First-principles data

1. cubic ZrCo₄Sn (F-43m, cubic): DFT-r2SCAN enthalpy of formation -0.18 eV atom⁻¹
2. K2NaLiTe2 (P-4m2): WC enthalpy of formation -1.01 eV atom⁻¹
3. TaAg2In (P2/m): DFT-PBEsol (remark: without LO-TO splitting) highest Γ-point phonon frequency 186 cm⁻¹
4. tetragonal InScB₂As₄ (I-42m, tetragonal): DFT-r2SCAN volume 19.5 Å^3/atom
5. trigonal Ga₃AlN₃As (P3m1, trigonal), +1.2% shear strain between [1-100] and [11-20]: PET-OMat-S (machine-learned potential) (remark: without LO-TO splitting) highest Γ-point phonon frequency 610 cm⁻¹
6. tetragonal LaFe₂Ga₂ (I4/mmm, tetragonal): PBEsol+SOC net spin moment 0.71 μB per atom
7. monoclinic N₂Te₃O₂ (C2/c, monoclinic): r2SCAN+D3(BJ) volume 17.6 Å^3/atom
8. orthorhombic BaMgAuGa₂ (Imm2, orthorhombic): PET-OMat-S (machine-learned potential) enthalpy of formation -0.50 eV atom⁻¹
9. monoclinic LaGaSe₂ (P2₁/m, monoclinic): HSE12 calculated smallest direct gap 2.358 eV
10. tetragonal CsK₄CuO₂Se (P4/mmm, tetragonal), +1.5% uniaxial strain along [001]: r2SCAN+D3(BJ)-ATM volume 28.8 Å^3/atom
11. tetragonal BaZn₂Ge₂ (I4/mmm, tetragonal): mBEEF enthalpy of formation -0.39 eV atom⁻¹
12. tetragonal In₂Si (I4/mcm, tetragonal): DFT-HSE06 enthalpy of formation 0.29 eV atom⁻¹
13. rhombohedral Li₄AgBr₅ (R3m, rhombohedral): DFT-PBEsol (remark: without LO-TO splitting) highest Γ-point phonon frequency 361 cm⁻¹
14. orthorhombic ordered InP₀.₄As₀.₄Sb₀.₂ (Imm2, orthorhombic): r2SCAN0+SOC calculated smallest direct gap 1.086 eV
15. tetragonal Ba₃Ti₂S₇ (I4/mmm, tetragonal), at 2 GPa: HISS (remark: doubtful) calculated smallest direct gap 1.096 eV
16. Co2NiAl3 (C2/m): DFT (LDA) (remark: doubtful: it includes the strain energy of another functional's geometry) enthalpy of formation -0.49 eV atom⁻¹
17. zinc-blende GaAs (F-43m), +3% uniaxial strain along [001]: DFT-HSE06 calculated band-gap energy 1.19 eV; vs measured: unstrained GaAs (cubic, F-43m): band gap = 1.42 eV (direct)
18. FeB-type HfSi (Pnma), +1.5% biaxial strain in the (100) plane: MACE-MPA-0 (machine-learned potential) (remark: without LO-TO splitting) highest Γ-point phonon frequency 330 cm⁻¹
19. Mn6N (P-31m): TM density of states within about 0.2 eV of the Fermi energy 1.081 states/eV per atom
20. rhombohedral K₂MgGeCl₆ (R-3, rhombohedral): DFT-HSE06 enthalpy of formation -1.67 eV atom⁻¹
21. hexagonal InGaScP₃ (P6₃mc, hexagonal): DFT-r2SCAN (remark: doubtful) ⟨ε∞⟩ 9.092, zero-frequency electronic refractive index (directional average) 3.015
22. monoclinic Hf₂SnS₄TeSe (Cm, monoclinic), +3.38% shear strain between [100] and [010]: rev-vdW-DF2 density of states within about 0.2 eV of the Fermi energy 0.237 states/eV per atom, strain-induced change in total energy 0.957 meV/atom, shear stress component 0.357 GPa
23. tetragonal Cu₂ZnCl₄ (P-42m, tetragonal): DFT-r2SCAN static εr 6.2
24. orthorhombic SiO₂ (Ibam, orthorhombic): DD-r2SCANH calculated smallest direct gap 10.52 eV; vs measured: SiO2 (P42/mnm): optical gap = 8.75 eV (single crystal, 290 K, optical absorption threshold)